DFT results

1. tantalum manganese sulfide Ta$_{4}$MnS$_{8}$ [P6$_{3}$/mmc, No. 194], biaxially strained by -1.2% in the (0001) plane: PBE highest spin magnetic moment among all atomic sites 3.847 μ_B, E(ε) − E(0) 4.341 meV per atom, average in-plane stress (tensile positive) -3.028 GPa [observed: unstrained Mn0.25TaS2 (alloy): ordered moment = 4.2 μB (for Mn, 4.2 K)]
2. Ti2ZnSn [Pmmm], at 1.5 GPa: PET-OMat-S (machine-learned potential) (remark: without LO-TO splitting) ω$_{max}$(Γ) 252 cm-1
3. ordered Cs$_{0.5}$Na$_{0.5}$F [R$\bar{3}$m, No. 166], biaxially strained by +0.5% in the (0001) plane: HSE06@PBE calculated smallest direct gap 7.493 eV
4. KF [Fm-3m]: r2SCAN lattice parameter a 5.316 Å, ρ 2.568 g/cc, mean distance to the closest neighbouring atom 2.658 Å, smallest first-neighbour distance of fluorine 2.658 Å, d$_{max}$ from F to its first coordination shell 2.658 Å [observed: a = 5.344 Å (NaCl structure, 298 K), density = 2.49 g/cm³ (initial density of shock specimen)]
5. platinum silicide Pt$_{2}$Si [I4/mmm, No. 139]: CHGNet 0.3.0 (machine-learned potential) (remark: doubtful; without LO-TO splitting) ω$_{max}$(Γ) 212 cm-1
6. Ti4GeCSn2 [Pm]: PET-OMat-S (machine-learned potential) isotropic shear modulus μ (Hill approximation) 26.45 GPa, Young's modulus (Voigt–Reuss–Hill average) 37.64 GPa
7. ordered Ta$_{0.75}$Nb$_{0.25}$N [C2/c, No. 15]: PET-OMat-S (machine-learned potential) cell volume per atom 10.8 Å^3/atom
8. BaPbTi2O6 [Imm2]: PBEsol cell volume per atom 12.6 Å^3/atom
9. intermetallic Co$_{3}$Au$_{3}$Sn$_{2}$ [R3m, No. 160], under 6 GPa: LAK (remark: doubtful) cell volume per atom 17.8 Å^3/atom
10. Li4SrSe2I2 [P4/mmm], +3% shear strain between [001] and [100]: GW (G₀W₀@PBE) calculated bandgap 3.85 eV
11. ordered Mg$_{0.5}$Zn$_{0.5}$S$_{0.5}$Se$_{0.5}$ [P3m1, No. 156], (0001) biaxial strain, ε$_{∥}$ = +2.4%, ε$_{⊥}$ = 0: PBE electron effective mass 0.15 m_e
12. HfO2 [P42/nmc], -2% uniaxial strain along [001]: PET-OMat-S (machine-learned potential) lowest zone-centre optic mode frequency (negative when imaginary) 70.01 cm-1
13. BaSn2O3 [P4/nmm]: LDA DOS near E$_{F}$ (about ±0.4 eV) 0.192 states/eV per atom
14. CuGaO2 [P3m1]: HSEsol highest spin magnetic moment among all atomic sites 0.093 μ_B
15. ordered inverse spinel Mg$_{2}$TiO$_{4}$, biaxially strained by -4.5% in the (001) plane: PBE0 calculated bandgap 5.87 eV
16. cobalt bromide CoBr$_{2}$, 2D slab: PBEsol mean distance to the closest neighbouring atom 2.529 Å, out-of-plane distance between the outermost atoms 2.861 Å, lattice parameter a 3.612 Å, ⟨d$_{NN}$⟩ (Br site, 3-fold coordination) 2.529 Å
17. rock-salt BiSe: PBE ρ 8.176 g/cc, mean distance to the closest neighbouring atom 3.081 Å, lattice parameter a 6.162 Å, ⟨d$_{NN}$⟩ (Bi site, 6-fold coordination) 3.081 Å [observed: a = 5.99 Å (halite, 298 K); BiSe (P-3m1): density = 7.98 g/cm³]
18. intermetallic Ti$_{2}$Ni [Fd$\bar{3}$m, No. 227]: r2SCAN cell volume per atom 14.8 Å^3/atom [observed: volume = 14.94 Å³/atom (diffraction)]
19. indium gallium antimonide In$_{2}$GaSb$_{3}$ [P$\bar{3}$m1, No. 164]: PBE DOS near E$_{F}$ (about ±0.2 eV) 0.621 states/eV per atom
20. ordered MoSeTe$_{0.25}$S$_{0.75}$ [Cm, No. 8], uniaxial strain ε = +1% along [100]: PET-OMAD-S+D3(BJ) (machine-learned potential) cell volume per atom 18.5 Å^3/atom
21. aluminum oxide Al$_{2}$O$_{3}$ [R3m, No. 160]: r2SCAN lowest zone-centre optic mode frequency (negative when imaginary) 232.2 cm-1
22. strontium ruthenium niobium oxide Sr$_{2}$RuNbO$_{6}$ [P4/mmm, No. 123], biaxially strained by -3% in the (001) plane: MACE-MPA-0 (machine-learned potential) cell volume per atom 12.9 Å^3/atom
23. indium telluride In$_{3}$Te$_{4}$ [Fd$\bar{3}$m, No. 227]: PBEsol (remark: without LO-TO splitting) ω$_{max}$(Γ) 148 cm-1
24. cadmium zinc aluminum oxide CdZn$_{2}$Al$_{2}$O$_{6}$ [R3m, No. 160]: SevenNet-0 (machine-learned potential) ΔE$_{f}$ -1.99 eV/atom